DFT results

trigonal HgCd5S5Se in P3m1, no. 156 / PBEsol / electron effective mass: 0.07 m0
rhombohedral ordered Sn0.5Ge2.5N4 in R-3m, no. 166, uniaxial strain ε = +1% along [1-100] / PET-OMat-S (machine-learned potential) / cell volume per atom: 11 Å^3/atom
rhombohedral ordered Zr0.5Ti0.5N in R-3m, no. 166 / PBEsol / a-axis length: 3.106 angstrom / unit-cell parameter c: 15.15 angstrom / ρ: 6.575 g/cc / mean nearest-neighbor separation: 2.169 angstrom
monoclinic ZnCd2S3 in C2, no. 5 / Stillinger-Weber (force field) / cell volume per atom: 23 Å^3/atom
orthorhombic PtNi2Fe in Pmmm, no. 47 / r2SCAN (remark: doubtful: it includes the strain energy of another functional's geometry) / ΔHf: -0.1 eV per atom
monoclinic Pt2Hf2S7Se in Cm, no. 8 / PET-MAD-S 1.6 (machine-learned potential) / cell volume per atom: 22 Å^3/atom
MnSe, two-dimensional crystal, at the lattice parameters of FeSe / LDA / total magnetic moment per atom: 0.7 μB/atom
rhombohedral CdSnSbBi in R3m, no. 160, biaxially strained by -0.75% in the (0001) plane / PET-OMat-S (machine-learned potential) / cell volume per atom: 38 Å^3/atom
monoclinic ordered Si0.5Ge2.5N4 in Pm, no. 6, biaxially strained by -3% in the (010) plane / PBEsol / a-axis length: 7.729 angstrom / b: 3.100 angstrom / unit-cell parameter c: 7.744 angstrom / ρ: 5.195 g/cc / mean nearest-neighbor separation: 1.781 angstrom / minimum first-shell coordination distance d_min of Si: 1.704 angstrom
orthorhombic Zr2SrBaO6 in Amm2, no. 38 / rigid-ion Morse (force field) (remark: doubtful) / lowest q = 0 optical phonon frequency ν_opt (minus sign if imaginary): 75.86 cm-1
δ-PbCsI3 / PBEsol / a-axis length: 10.43 angstrom / b: 4.764 angstrom / unit-cell parameter c: 17.65 angstrom / ρ: 5.461 g/cc / mean nearest-neighbor separation: 3.293 angstrom [observed: a = 10.434, b = 4.79, c = 17.761 Å (293 K, diffraction, on the paper's own axes)]
AlNb2C MAX phase in P63/mmc, no. 194, biaxially strained by +1.6% in the (11-20) plane / PBEsol / ε⊥ (normal to the (11-20) plane): -1.013 %
rhombohedral SnPb in R-3m, no. 166, R3m symmetry prior to optimization / PBEsol / ΔHf: 0.1 eV per atom
orthorhombic Ni2Pt3MnRu2 in Cmmm, no. 65 / PET-OMat-S (machine-learned potential) / K0: 162 GPa
Ho2Gd2B2C3 in Pbam / PBE+U / ΔHf: -0.3 eV per atom
1T-PtSe2 / PBE+D3(BJ) / density of states within about 0.2 eV of the Fermi energy: 0.237 states/eV per atom